Simulation summary

| compound | space group | case | theory | remark | result | observed |
|---|---|---|---|---|---|---|
| AuHgSn$_{8}$ | C222 | +0.8% axial strain in the [100] direction | PET-MAD-S 1.6 (machine-learned potential) | - | mean atomic volume 26.5 Å³ per atom | - |
| GaAl$_{7}$As$_{8}$ | C2/m | - | GGA-PBEsol | - | shortest Al–X distance (X in the first shell) 2.611 Å; longest center-to-vertex distance in the Al coordination polyhedron 2.996 Å | - |
| zirconium(IV) selenide | P$\bar{3}$m1 | +1% axial strain in the [1$\bar{1}$00] direction | PBE+D3(BJ) | - | theoretical band-gap energy 0.00 eV | unstrained ZrSe2 (P-3m1): band gap = 1.18 eV |
| BaTi3O6 | P4/mmm | at 12 GPa | GGA-PBE | doubtful: the run may have ended in a false, metastable or unconverged electronic or spin state | DOS within ~0.2 eV of E$_{F}$ 0.486 states/eV per atom; spin polarisation near the Fermi level 70.10 % | - |
| Mg3Cd4HgSe8 | Pm | - | LDA | - | heat of formation -0.75 eV/atom | - |
| SnSi$_{7}$ | P$\bar{4}$3m | - | GGA-PBE | - | lowest zone-center optical phonon frequency (negative if imaginary) 96.89 cm-1 | - |
| TaSiC$_{2}$ | P3m1 | - | TPSS | - | heat of formation 0.04 eV/atom | - |
| hcp elemental iron | - | under uniaxial strain of +3% in the [11$\bar{2}$0] direction, other dimensions fixed | EAM (force field) | - | lowest zone-center optical phonon frequency (negative if imaginary) 102.1 cm-1 | - |
| L12 TaCo$_{3}$ | - | under 4.5 GPa pressure | EAM (force field) | - | mean atomic volume 12.1 Å³ per atom | TaCo3 (Pm-3m) at ambient pressure: volume = 12.36 Å³/atom (diffraction) |
| lanthanum yttriate | Cm | (001) biaxial strain, ε = +1% | PET-OMat-S (machine-learned potential) | - | E$_{strained}$ − E$_{unstrained}$ 2.115 meV/atom; mean biaxial stress (tension positive) 2.184 GPa | - |
| Sc$_{2}$Ge$_{2}$Te$_{5}$ | P$\bar{3}$m1 | (0001) biaxial strain, ε = -1.2% | rev-vdW-DF2 | - | E$_{strained}$ − E$_{unstrained}$ 2.288 meV/atom; mean biaxial stress (tension positive) -1.047 GPa | - |
| LaLuGa$_{2}$O$_{6}$ | P4/mmm | - | SevenNet-0 (machine-learned potential) | - | bulk modulus 184 GPa | - |
| In3GaN4 | P3m1 | -0.5% biaxial strain in the (0001) plane | GGA-PBEsol | - | E$_{strained}$ − E$_{unstrained}$ 0.681 meV/atom; mean biaxial stress (tension positive) -1.355 GPa | - |
| ZrFePdSi$_{2}$ | I$\bar{4}$m2 | - | r²SCAN | doubtful: it includes the strain energy of another functional's geometry | heat of formation -0.61 eV/atom | - |
| GeHf$_{5}$N$_{8}$ | I$\bar{4}$ | (001) biaxial strain, ε = -2% | GGA-PBE | - | mean atomic volume 14.8 Å³ per atom | - |
| rock-salt TiN | Fm-3m | - | GGA-PBEsol | - | bulk modulus 303 GPa | bulk modulus = 282 GPa (powder, radial X-ray diffraction in a diamond-anvil cell at 54.7 degrees) |
| SnSSe | - | 2D form | vdW-DF2 | doubtful | ionization energy 6.87 eV | - |
| K5AgS3 | P-62m | -3% biaxial strain in the (0001) plane | HSE06@PBE | - | theoretical minimum direct band gap 2.287 eV | - |
| carbon dioxide | I$\bar{4}$2d | - | r2SCAN+D3(BJ)-ATM | without LO-TO splitting | maximum zone-center phonon frequency (no LO-TO splitting) 1114 cm-1 | CO2 (alpha-CO2 (cubic), Pa-3): highest zone-centre phonon = 2344 cm⁻¹ (film, 65 K, infrared transmission spectroscopy) |
| TaTiN$_{2}$ | P$\bar{6}$ | - | LDA | doubtful: it includes the strain energy of another functional's geometry | heat of formation -1.72 eV/atom | - |
| high-temperature cubic Ni$_{3}$Sn | - | - | PET-OMat-S (machine-learned potential) | - | mean atomic volume 13.0 Å³ per atom | volume = 13.37 Å³/atom (diffraction) |
| ZrTi$_{3}$O$_{8}$ | P2 | - | r²SCAN | - | theoretical minimum direct band gap 3.173 eV | - |
| L10-ordered MnGa | - | under 3 GPa pressure | GGA-PBE | - | mean atomic volume 13.1 Å³ per atom | - |
| monoclinic Ti$_{2}$WNbO$_{8}$ | Cm, No. 8 | - | r²SCAN | - | density ρ 5.586 g/cc; average nearest-neighbor distance 1.868 Å; unit-cell edge length a 12.81 Å; b 3.804 Å; c 6.579 Å; β (conventional cell) 111.9 degrees | - |